With rev-vdW-DF2, we obtain for NbW2MoS8 [P3m1] (-1% biaxial strain in the (0001) plane) a density of states within about 0.4 eV of the Fermi level of 0.207 states/eV per atom, an energy relative to the unstrained cell of 3.363 meV/atom and a mean in-plane stress, positive in tension of -2.808 GPa.
Calculations on CHf2N5Zr4 [P3m1, trigonal] with PBEsol yield a volume of 11.8 Å³ per atom.
Calculations on HfN2Ru [P-6m2, hexagonal] with rVV10 yield a density of states within about 0.2 eV of the Fermi level of 0.711 states/eV per atom.
Calculations on manganese(II) metavanadate [C2/m, monoclinic] (under 16 GPa pressure) with PBE+U yield a largest spin moment on one atom of 4.277 μB.
With WC, we obtain for Ni2Pd [Immm, orthorhombic] (spin polarisation off) (remark: doubtful) a density of states within about 0.4 eV of the Fermi level of 2.070 states/eV per atom.
With PBEsol, we obtain for Ba2YNbO6 [Fm-3m] (+2% biaxial strain in the (111) plane) (remark: without LO-TO splitting) a highest zone-center phonon frequency of 779 cm⁻¹. In the lab, unstrained Ba2YNbO6 (Fm-3m) shows a highest zone-centre phonon of 806 cm⁻¹ (powder, Raman).
Calculations on Al3As2Sb [P3m1, trigonal] ((0001) in-plane biaxial strain of -1%) with LDA yield a volume of 23.9 Å³ per atom.
Calculations on Au2Mn [I4/mmm, tetragonal] (under 5 GPa pressure) with AM05 yield a net magnetic moment of 1.33 μB per atom. In the lab, Au2Mn (tetragonal, I4/mmm) at ambient pressure shows a saturation moment per atom of 1.16 μB (in a saturating field, field-induced ferromagnetic state, extrapolated to infinite field and 0 K, magnetization).
Calculations on CrCo3 [R-3m] with PET-OMat-S (machine-learned potential) (remark: without LO-TO splitting) yield a highest zone-center phonon frequency of 244 cm⁻¹.
Calculations on AgAlTe2 [R3m] (on the lattice of AgGaTe2) with LDA yield a density of states within about 0.2 eV of the Fermi level of 0.386 states/eV per atom and a mean Fermi velocity of 6.637 10⁵ m/s.
With PBE, we obtain for Ge2HfO8Zr [C222, orthorhombic] (remark: doubtful) a hole mass (harmonic mean over directions) of 4.707 m_e.
Calculations on magnesium germanium nitride [R3m, rhombohedral] ((0001) in-plane biaxial strain of -2%) with PET-OMAD-S (machine-learned potential) yield a lowest optical phonon at the zone centre (negative if imaginary) of 129.7 cm⁻¹.